Simulation summary

GaCl2 (0 0 1) [#52], 14.2 Å thick film / PBEsol / average nearest-neighbor distance: 2.312 Å / vertical distance between the film's topmost and bottommost nuclei: 13.16 Å / shortest interatomic distance d_min: 2.180 Å
Ta2PdS6 [C2/m], sheet, 2 layers / LDA / vacuum work function: 5.82 eV
HfTiO4 (0 0 1) [#4], 10.2 Å thick film / PBEsol / surface energy γ: 2.81 J/m^2
Mg4GaBi [#166] / PET-MAD-S 1.6 (machine-learned potential) / stiffness matrix element C44: 24.92 GPa
Fe3Al, thin (110)-oriented layer, ~8 Å thick / r2SCAN / density of electronic states g(E) within roughly 0.2 eV on either side of the Fermi level: 0.777 states/eV per atom / DOS spin polarization near EF: -53.79 % / largest local magnetic moment (spin contribution): 2.834 Bohr magnetons
1T-HfS2 [P-3m1], sheet, 2 layers / PBE+D3(BJ) / cleaving energy: 0.41 J/m^2
SnGe [P-3m1], neutral Sn vacancy (next to 4 Ge), 32-atom cell, Ge-rich / r2SCAN / formation energy: 2.73 eV
Pb2SnS3 [#11] / PBE / mean atomic volume: 26.5 Å³ per atom
zinc-blende AlAs [F-43m], (110) surface, 4.0 Å film / HSE06@PBE / calculated minimum direct band gap: 2.924 eV; vs experiment: bulk AlAs (zincblende, F-43m): smallest direct gap 3.14 eV (300 K, transmission)
Ge3Si7 [#8] / mBJ / calculated largest eigenvalue gap in the neighborhood of the Fermi level: 1.164 eV / calculated energy gap between occupied and unoccupied states: 1.164 eV; vs experiment: Si0.7Ge0.3 (alloy, amorphous): optical gap 1.5 eV (film, hydrogenated (a-SiGe:H), Tauc plot)
CdSnPBi (11-20) [#160], 6.7 Å thick film / PET-MAD-S 1.6 (machine-learned potential) / surface energy γ: 0.51 J/m^2
T′-phase La2CuO4 / MACE-MPA-0 (machine-learned potential) / mean atomic volume: 14.7 Å³ per atom; vs experiment: La2CuO4 (Cmce): volume 13.63 Å³/atom (diffraction)
Au5Sn [#155], substitutional indium on the tin site, substitution level 1/4 / PET-OMAD-S (machine-learned potential) / substitution energy E_sub: -0.27 eV
NbN [I41md], (110) surface, 6.1 Å film / PBEsol / valence band maximum below the vacuum level: 3.00 eV
Cs2NaBiF6 [P4/mmm], neutral Cs vacancy, 30-atom cell / PBEsol / average outward movement of the atoms coordinating the defect site: 0.038 Å / largest atomic shift in the host crystal: 0.261 Å
Sb4Se5S [#31] / SevenNet-0+D3(BJ) (machine-learned potential) / formation energy per atom: -0.31 eV atom⁻¹